DFT results

KO3Os (P63/mmc) / r²SCAN / V/N 13.3 Å³/atom
KTe2Tl (I4/mcm) / HSE / V/N 36.0 Å³/atom
Rb2Sn2O3 (R-3m) / GGA-PBE / V/N 24.6 Å³/atom; vs measured: volume 23.07 Å³/atom (diffraction)
CaIr2W7 (P4/mmm) / GGA-PBE / V/N 17.1 Å³/atom
Mg2Ni3O8 (R-3m) / r2SCAN+U / V/N 10.3 Å³/atom
MnNaNi2O6 (C2) / r2SCAN+U / V/N 11.7 Å³/atom
Ag3Bi2Cs3 (I-43m) / r2SCAN+rVV10 / V/N 37.9 Å³/atom
KAuTl2 (P63/mmc) / r²SCAN / V/N 30.1 Å³/atom